DFT results

[SCAN] hexagonal YH₃O₃, (10-10)-oriented surface, 10.8 Å film: calculated E_g^dir = 4.421 eV
[rVV10] ScBiO4 (P2/c): calculated E_g^dir = 1.343 eV
[HSE06+D3(BJ)] Re2SSeTe2 (P-1): calculated E_g^dir = 1.372 eV, harmonic mean of the directional hole effective masses = 0.534 m_e
[HISS] In₅As₂Sb₃ (#44): calculated E_g^dir = 0.375 eV, harmonic mean of the directional hole effective masses = 0.065 m_e; vs measured: InAs0.4Sb0.6 (alloy, F-43m): optical gap 0.1 eV (298 K, approximate composition of gap minimum; may be raised by Moss-Burstein shift, optical absorption)
[PBEsol] TlHgCl3 (Pnma), (010) surface, 6.4 Å film: calculated E_g^dir = 3.110 eV; vs measured: bulk TlHgCl3 (Pnma): band gap 2.74 eV (single crystal, 292 K, optical absorption edge)
[rev-vdW-DF2] HfSn2S2Se4 (C2/m): calculated E_g^dir = 0.616 eV
[HSE06] Ca2MgSe3 (Immm): calculated E_g^dir = 3.375 eV
[GW (G₀W₀@r2SCAN)] Rb₂Te₅ (#12), (001)-oriented surface, 5.1 Å film: calculated E_g^dir = 2.138 eV
[HSE06] TlI3 (Pnma), (010) surface, 12.4 Å film: calculated E_g^dir = 2.597 eV
[PBEsol] ZrPbO4 (I41md), (110) surface, 7.4 Å film: calculated E_g^dir = 1.193 eV
[HISS+SOC] InGa4NAs4 (Cm): calculated E_g^dir = 0.491 eV, harmonic mean of the directional hole effective masses = 0.126 m_e
[LDA] Ga₃PAs₂ (#5), (100)-oriented surface, 17.8 Å film: calculated E_g^dir = 0.841 eV